DFT results

Compound	Space group	System	Functional	Remark	Result	experiment
LaScOTe2	P4/nmm	-	MACE-MPA-0 (machine-learned potential)	-	polycrystalline shear modulus in the Voigt-Reuss-Hill approximation 26.64 GPa; VRH Young's modulus 67.99 GPa; elastic modulus C11 100.8 GPa; elastic modulus C12 48.59 GPa; elastic modulus C13 28.98 GPa; elastic modulus C33 62.06 GPa	-
Co5Pd3	R3m	at 2.5 GPa	r²SCAN	-	DOS within ~0.2 eV of EF 0.829 states/eV per atom; spin polarization ratio near the Fermi energy -66.13 %; largest local magnetic moment (spin contribution) 2.148 Bohr magnetons	-
Pb3Sn2Se2Te3	C2/m	-	PBEsol	-	ΔEf -0.40 eV per atom	-
Cu6MnO8	Fm-3m	-	LDA	-	net magnetic moment μ 0.14 μB/atom	-
Cs3RhF6	C2/m	-	PBEsol	-	mean atomic volume 20.9 Å³ per atom	-
HgIn2Se4 (mercury indium selenide)	I-4	-	r²SCAN	-	me* 0.12 m0	-
MnCu2Ga	Fm-3m	input structure in space group I4/mmm	r2SCAN-L	-	net magnetic moment μ 0.92 μB/atom	-
MgPb3Sn2S6	P3m1	(0001) in-plane biaxial strain of -1.5%, no out-of-plane cell relaxation	PBE0	doubtful	theoretical band gap Eg 0.62 eV	-
CsNa5As2	Immm	-	HSE06	-	me* 0.12 m0	-
IrAgCu2Al4	P3m1	-	LDA (VWN)	-	theoretical band gap Eg 0.00 eV	-
L12 trinickel aluminide	-	-	r²SCAN	-	mean atomic volume 11.0 Å³ per atom	-
La2Mo2C3	C2/m	-	PBEsol	-	mean atomic volume 16.8 Å³ per atom	-
Zr4MoN4	I4/m	+1.5% (001) biaxial strain	r²SCAN	-	mean atomic volume 13.1 Å³ per atom	-
Y3Al3In2N8	P2/m	-	PBEsol	-	mean atomic volume 12.1 Å³ per atom	-
YPd5Al4	P4/mmm	on the lattice of ScPd5Al4	r²SCAN	-	polycrystalline shear modulus in the Voigt-Reuss-Hill approximation 55.44 GPa; VRH Young's modulus 150.4 GPa; elastic modulus C11 202.5 GPa; elastic modulus C12 155.8 GPa; elastic modulus C13 152.8 GPa; elastic modulus C33 250.1 GPa	-
ZrRuCuAl	F-43m	-	MACE-MPA-0 (machine-learned potential)	-	polycrystalline shear modulus in the Voigt-Reuss-Hill approximation 31.58 GPa; VRH Young's modulus 88.95 GPa; elastic modulus C11 180.3 GPa; elastic modulus C12 152.6 GPa; elastic modulus C44 54.27 GPa; Poisson's ratio (Voigt–Reuss–Hill average) 0.408	-
Ge5S2SeTe2	R-3m	-	TPSS	-	theoretical direct band gap 0.212 eV	-
NpCuPO	P4/nmm	+0.8% uniaxial deformation along [001]	HSE06	-	theoretical band gap Eg 0.00 eV	-
ZrS (zirconium monosulfide)	P63mc	-	PBEsol	-	mass density 4.896 g/cm³; average nearest-neighbor distance 2.470 angstrom; lattice parameter a 3.470 angstrom; length of lattice vector c 8.018 angstrom; shortest Zr nearest-neighbor distance 2.470 angstrom	-
Cs2RbTl3I6	C2/m	-3.6% (001) biaxial strain	HSE06	-	distance from cesium to the furthest atom in its first coordination sphere 3.810 angstrom; lattice strain Δd/d0 of the (001) planes 4.324 %	-
C16H22O8	P-1	1 GPa	r2SCAN+D3(BJ)	-	mean atomic volume 8.5 Å³ per atom	C16H22O8 (P-1) at ambient pressure: volume = 9.77 Å³/atom (293 K, diffraction)
high quartz (silicon dioxide)	-	+1.6% uniaxial deformation along [0001]	optB88-vdW	-	mean atomic volume 13.8 Å³ per atom	unstrained SiO2 (P6222): volume = 13.23 Å³/atom (diffraction)
ScAl6BP8	P3m1	-	MGGAC	-	theoretical direct band gap 1.498 eV	-
In3Se4	R-3m	-	rVV10	-	DOS within ~0.2 eV of EF 0.188 states/eV per atom; polycrystalline shear modulus in the Voigt-Reuss-Hill approximation 18.04 GPa; VRH Young's modulus 47.07 GPa; elastic modulus C11 83.66 GPa; elastic modulus C12 34.18 GPa; elastic modulus C13 23.62 GPa	-
Cd2Pb2SSe2Te	Amm2	-	r²SCAN	-	mass density 6.125 g/cm³; average nearest-neighbor distance 2.766 angstrom; lattice parameter a 4.515 angstrom; cell length b 9.883 angstrom; length of lattice vector c 11.63 angstrom; mean bond length between the Pb site and its 4 nearest neighbours 2.960 angstrom	-
TaMoAsSb	Imm2	-	PBEsol+DMFT	-	maximum long-time d-shell magnetic moment in the paramagnetic phase 0.098 Bohr magnetons; maximum instantaneous local moment of a d shell 1.792 Bohr magnetons; ratio of the quasiparticle effective mass to the band mass 1.087	-
Ge2PbSe2Te2	C2/m	-	LDA	-	DOS within ~0.2 eV of EF 0.448 states/eV per atom	-
FePt2Pd6	C2/m	-	PET-OMat-S (machine-learned potential)	-	mean atomic volume 15.0 Å³ per atom	-
ZnSe (zinc(II) selenide)	R3m	-	HSE06	-	theoretical direct band gap 2.405 eV	ZnSe (F-43m): band gap = 2.7 eV (p-type)
InGa5Sb3As3	Pmm2	-	PBEsol	without LO-TO splitting	maximum zone-center phonon frequency (no LO-TO splitting) 252 cm-1	-
Na2MnTeO6	R3	(10-10)-layered antiferromagnetic order	r²SCAN	-	mass density 4.532 g/cm³; average nearest-neighbor distance 1.984 angstrom	-
La2Bi4O8BrCl	I4/mmm	-	PBEsol	-	mean atomic volume 17.7 Å³ per atom	-